1. ZnSiN₂ (P3m1, no. 156), (112̄0) surface, film thickness 4.6 Å: PBE surface energy 1.24 J/m2
2. NiSi₂ (Fm3̄m, no. 225), (111) surface, film thickness 12.6 Å: PBE mean distance to the nearest neighbour 2.336 Å, distance between the film's outermost nuclei 10.77 Å, shortest distance between two atoms 2.317 Å
3. Zn₂BeS₃ (P3m1, no. 156), In_Zn (site 2 of 2), dopant: In, 12.5%: r2SCANh calculated widest gap near the Fermi level 2.264 eV, calculated gap between filled and empty levels 0.000 eV
4. B₂NP (R3m, no. 160), (112̄0) surface, film thickness 7.2 Å: r2SCAN surface energy 0.57 J/m2
5. ordered Sn₀.₂₅Si₀.₂₅Ge₀.₅ (Pm, no. 6): PBE density of states within about 0.4 eV of the Fermi level 0.078 states/eV per atom
6. cubic perovskite ZnRbF₃ (Pm3̄m, no. 221), neutral Hᵢ, 35-atom simulation cell, with respect to the elemental phases: r2SCAN formation energy 3.70 eV
7. AlBiLaScO₆ (R3, no. 146): MACE-MPA-0+D3(BJ) (machine-learned potential) bulk modulus 145 GPa
8. InLiO (Cmmm), Mg substituting for In, under -0.8% of biaxial strain in the (110) plane (on the ordered crystal's own axes), 1 in 8: PBEsol density of states within about 0.4 eV of the Fermi level 0.169 states/eV per atom
9. CdCs₄AsP (R3m, no. 160), Bi_Cd, substituted fraction x = 1/4: PET-OMat-S (machine-learned potential) substitution energy 0.66 eV
10. Al4PAs3 (Amm2), neutral Al interstitial, 64-atom cell, from the pure elements: revTPSS (remark: doubtful: it includes the strain energy of another functional's geometry) formation energy 3.16 eV
11. SnCs₂ClI₅ (I4mm, no. 107): AM05 formation energy -1.09 eV/atom
12. Zr₄SnHf₃S₁₆ (C2/m, no. 12): LDA (remark: doubtful: it includes the strain energy of another functional's geometry) formation energy -1.52 eV/atom
13. Sn₂Si₄C₅Ge (Cm, no. 8): LDA formation energy 0.42 eV/atom
14. InBi (P4/nmm), (001) surface, 20.1 Å film: PBE surface energy 0.18 J/m2
15. CuPt-ordered GaP₀.₅As₀.₅: PBE calculated band gap 1.07 eV; vs experiment: GaP0.5As0.5 (alloy, F-43m): band gap 2.0 eV (300 K)
16. SnGe2Si5 (Amm2): PET-OMat-S (machine-learned potential) formation energy 0.07 eV/atom